Simulation summary

GGA-PBEsol predicts that Sn4Si3C [P3m1, trigonal] (+1.5% biaxial strain parallel to (0001)) has a mean atomic volume of 24.7 Å³ per atom.
As measured, unstrained ZnTe (F-43m) has a volume of 28.22 Å³/atom (diffraction). CHGNet 0.3.0+D3(BJ) (machine-learned potential) predicts that ZnTe (+1.2% uniaxial strain parallel to [110]) has a mean atomic volume of 28.3 Å³ per atom.
In the lab, unstrained ZnSe (P63mc) shows a volume of 22.39 Å³/atom (diffraction). PET-OMat-S (machine-learned potential) predicts that wurtzite ZnSe [P63mc, hexagonal] (-0.5% uniaxial strain parallel to [11-20]) has a mean atomic volume of 23.6 Å³ per atom.
HSE predicts that GdYIr3Ga [R3m, rhombohedral] has a mean atomic volume of 17.9 Å³ per atom.